crystal  symmetry  system  theory  remark  result  experimental value
CsH$_{4}$MnO$_{2}$F$_{4}$  C2/c  neutral point defect V$_\text{H}$ (site 2 of 2), 24-atom cell  HSE06  doubtful  calculated largest spacing between adjacent energy levels near the Fermi level 3.352 eV  -
intermetallic UAu$_{2}$  P6/mmm  -  GAM  not the ground state  DOS within ~0.2 eV of E$_{F}$ 1.788 states/eV per atom; average Fermi velocity 2.002 10⁵ m/s; spin polarization near the Fermi level 57.24 %; maximum spin magnetic moment on a single atom 2.970 μ_B  ordered moment 1 μB (for U, 2 K, magnetometry and neutron diffraction)
YBO$_{2}$Se (100)  Cmc2$_{1}$  5.6 Å film  vdW-DF  doubtful: it includes the strain energy of another functional's geometry  surface energy γ 0.4 J m-2  -
Pd$_{7}$Te (palladium telluride)  Fm$\bar{3}$m  neutral point defect V$_\text{Pd}$ (next to 12 Pd), 32-atom cell  PBEsol  -  DOS within ~0.4 eV of E$_{F}$ 1.208 states/eV per atom  -